Calculated properties

With r²SCAN, we obtain for rhombohedral barium titanate an atomic volume of 13.0 Å^3/atom. In experiments on BaTiO3 (R3m), the volume is 12.84 Å³/atom (diffraction). Calculations on TiPdGe (space group #194) with PET-OMAD-S (machine-learned potential) yield an atomic volume of 14.9 Å^3/atom. As measured, TiPdGe (P-62m) has a volume of 15.52 Å³/atom (293 K, diffraction). With HISS, we obtain for PdPt5Ge3 (space group #38) an atomic volume of 15.1 Å^3/atom. Calculations on CdAlGaSe3Te (space group #1) ((100)-plane biaxial strain: +1.5%) with GGA-PBEsol yield an atomic volume of 27.4 Å^3/atom. With TM, we obtain for B1 cadmium sulfide ((111)-plane biaxial strain: +3%) an atomic volume of 20.6 Å^3/atom. Measurements on unstrained CdS (F-43m) find a volume of 24.81 Å³/atom (diffraction). Calculations on Sc3GaN (space group #194) with HSE yield an atomic volume of 17.3 Å^3/atom. Calculations on Zr2TiO (space group #15) with r²SCAN yield an atomic volume of 16.6 Å^3/atom. With PET-OMat-S (machine-learned potential), we obtain for MnIrCoGe (space group #216) (at p = 6 GPa) an atomic volume of 12.9 Å^3/atom. Calculations on LiScIrP (space group F-43m) with MACE-MPA-0 (machine-learned potential) yield an atomic volume of 14.3 Å^3/atom. With r²SCAN+rVV10, we obtain for Pb2GaNbO6 (space group #123) an atomic volume of 12.5 Å^3/atom. With rSCAN, we obtain for RhPt (space group #123) an atomic volume of 14.5 Å^3/atom. Calculations on InBiS3 (space group #12) with rVV10 yield an atomic volume of 26.1 Å^3/atom.